beta-Y₂Si₂O₇; PET-MAD-S 1.6 (machine-learned potential); volume: 13.0 Å³ per atom; vs measured: volume = 12.92 Å³/atom (280 K, diffraction)
Cs₂PbSiO₄ (space group P3̄m1); DFT (LDA); density of states within about 0.2 eV of the Fermi level: 0.523 states/eV per atom
CeLaFe₂Pb₂ (space group P4mm); PW91 (remark: doubtful: it includes the strain energy of another functional's geometry); formation energy: -0.08 eV per atom
ordered In₀.₅Ga₀.₅N (space group P3m1), -1.5% uniaxial strain along [1-100]; MACE-MPA-0 (machine-learned potential); energy relative to the unstrained cell: 1.539 meV/atom; uniaxial stress, positive in tension: -2.364 GPa
CsCl-type NiTi; DFT-PBEsol; bulk modulus: 175 GPa; vs measured: bulk modulus = 140 GPa (B2)
PtNi2RuAl2 (space group P4mm); DFT-PBE; volume: 13.0 Å³ per atom
PtPdGa₂ (space group P4/mmm); DFT-PBE; density of states within about 0.2 eV of the Fermi level: 0.345 states/eV per atom; mean Fermi velocity: 8.389 10⁵ m/s
InGaNSb (space group P3m1); DFT-PBEsol; volume: 21.4 Å³ per atom
BiRuTi2O6 (space group R3); PET-OMat-S (machine-learned potential); lowest optical phonon at the zone centre (negative if imaginary): 65.95 cm⁻¹
TiO₂ (space group Fd3̄m); DFT-PBE (remark: doubtful); lowest optical phonon at the zone centre (negative if imaginary): 29.68 cm⁻¹
SnBi₂Te₄, free-standing 2D crystal; HSE06@PBE; ionization energy: 5.11 eV
Ag₃Sn₄ (space group Amm2); PET-MAD-S 1.6 (machine-learned potential); volume: 22.7 Å³ per atom